Computed values

| Formula | Space group | System | Method | Remark | Result | expt. |
|---|---|---|---|---|---|---|
| orthorhombic La<sub>2</sub>OS<sub>2</sub> (010) surface | Pnma | 4.1 Å film | DFT (PBEsol) | - | surface energy 0.64 J/m2 | - |
| Ba2Sr2MoRuO8 | Amm2 | - | DFT (PBE) | - | shear modulus (Hill average) 60.09 GPa; Young's modulus (Hill average) 154.5 GPa; highest zone-centre vibration of the computed cell 716.9 cm⁻¹; energy of mixing from BaSrRuO4 and BaSrMoO4 in the I4mm structure -69.99 meV/atom | - |
| HfWTe8 | P422 | - | MACE-MPA-0 (machine-learned potential) | - | volume 30.1 Å³/atom | - |
| Na2S | Fm-3m | (110) surface, 15.8 Å film | DFT-LDA | - | electron affinity 2.61 eV | - |
| rhombohedral TiHfCN | R3m | - | SevenNet-l3i5 (machine-learned potential) | - | formation energy -1.39 eV/atom | - |
| orthorhombic barium indium oxide | Ima2 | neutral In vacancy defect (6-fold site), 36-atom cell | DFT-LDA | doubtful: the moment doesn't fit the electron count, so bands are partly filled on this k-mesh | theoretical widest gap near the Fermi level 1.593 eV; theoretical gap between filled and empty levels 0.000 eV | Ba2In2O5 (Ima2): optical gap = 2.94 eV (at an unstated temperature, by diffuse reflectance spectroscopy, on a polycrystal) |
| zinc blende gallium mononitride (110) surface | F-43m | 6.4 Å film | DFT-LDA | - | electron affinity 4.46 eV | GaN (P63mc): electron affinity = 4.1 eV (n-type) |
| trigonal WMoSeTe<sub>3</sub> | P3m1 | neutral Te vacancy defect (site 1 of 3), 24-atom cell | rev-vdW-DF2 | - | mean outward shift of the defect site's first shell of neighbours -0.189 Å; largest shift of a host atom 0.236 Å | - |
| tetragonal SnGeO<sub>4</sub> | P-42<sub>1</sub>m | - | DFT-LDA | - | theoretical band gap 0.75 eV | - |
| Th4CdCu | I422 | - | DFT-LDA | doubtful: it includes the strain energy of another functional's geometry | energy of mixing from Th2Cu and Th2Cd in the I4/mcm structure 34.50 meV/atom | - |
| hexagonal tantalum diboride | - | - | DFT (PBE) | - | density of states within about 0.4 eV of the Fermi level 0.315 states/eV per atom | - |
| B3 magnesium selenide (110) surface | - | 8.4 Å film | vdW-DF | - | ionization potential 6.08 eV | - |